At the DFT (r2SCAN) level, orthorhombic Pd6Sn2Ge (#62) shows a theoretical density of 10.76 g/cm^3, a formation energy ΔE_cp relative to the most competing phases of 45 meV per atom, a cohesive energy per atom of 4.39 eV per atom and an electronic DOS g(E_F) of 0.38 per eV per atom. In experiments on Ag2WO4 (Fd-3m), the band gap is 3.21 eV (powder, diffuse reflectance). At the hybrid DFT (HSE06) level, triclinic Ag2WO4 (silver tungstate) (#1) shows a calculated electronic band gap of 3.04 eV. At the DFT (r2SCAN) level, BaSrInF7 (Pnma) shows a theoretical density of 5.26 g/cm^3 and a cohesive energy per atom of 4.93 eV per atom. At the r2SCAN+rVV10 level, Ti2Ni3Bi3 (P4/m) shows an atomic volume of 18.9 Å^3/atom.